DFT-r2SCAN predicts that Zr2BN in Cmcm, no. 63 has a computed E_gap of 0.0 eV.

DFT-HSE06 predicts that Cs2Ag3GaTe4 in Ibam has a computed E_gap of 1.9 eV.

G0W0@r2SCAN predicts that Ni7GeO12 in R3, no. 146 (start: r²SCAN) has a G0W0 quasiparticle band gap (r2SCAN starting point) of 1.45 eV, a splitting between majority- and minority-spin conduction band minima in r²SCAN-based G0W0 of 0.00 eV and a valence band edge spin splitting (G0W0 on r2SCAN) of 0.09 eV.

DFT-PBEsol gives ordered Zr0.5Ti0.5Pt in P-1, no. 2 a formation energy per atom of -1.0 eV per atom.

DFT-r2SCAN predicts that a (11-20)-oriented surface of hexagonal vanadium disilicide has a surface energy γ of 2.2 J m⁻².

G0W0@r2SCAN (with r2SCAN's spin-orbit coupling added) gives CaIn2P2 in P63/mmc a computed lowest direct energy gap at the G0W0 level including spin–orbit interaction of 1.43 eV and a computed minimum direct gap minus fundamental gap from G0W0 with spin-orbit coupling of 0.12 eV.

DFT-r2SCAN predicts that Al6Tl8Si6O24ClF in P23, no. 195 has a total magnetic moment per atom of 0.0 Bohr magnetons per atom.

r2SCAN+D4 predicts that TmY2O3BrCl2 in P-3m1 (temperature: 300) has an isotopically pure average lattice thermal conductivity at 300 K (r2SCAN, BTE) of 11.85 W/m·K, a r2SCAN BTE 4ph share of heat-carrying phonon scattering at T = 300 K of 5.0 % and a cutoff MFP giving half of the total lattice thermal conductivity at 300 K by the BTE with the r2SCAN meta-GGA of 40.1 nm.

DFT-r2SCAN predicts that SmNiB3C in I-42m has a V/N of 10 Å³ per atom.

DFT-PBEsol predicts that AlGa2ZnLaP4O in P3m1, no. 156 has a formation energy per atom of -1.0 eV per atom.

DFT-r2SCAN predicts that the holmium cobalt boride HoCo3B2 in P6/mmm, no. 191 (remark: 4f moments left out) has a maximum local moment m_max of 0.59 μB, a volume magnetization μ0M of 0.00 T, a magnitude of the spin polarisation P at the Fermi energy of 0.00 % and an energy of the lowest non-ferromagnetic order relative to the ferromagnetic state of -15 meV per magnetic atom. Measurements on it find a saturation moment per atom of 1.627 μB (magnetization at 4.2 K up to 7 T). Measurements on HoCo3B2 (phase not stated) find an ordered moment of 5.08 μB (for Ho, 4.5 K, neutron diffraction).

BSE on r2SCAN gives Cl2O in Imm2 a linear dichroism in O K-edge XAS of 16.08 Mb and a BSE core-exciton binding energy of the first O K-edge peak of 3.8 eV.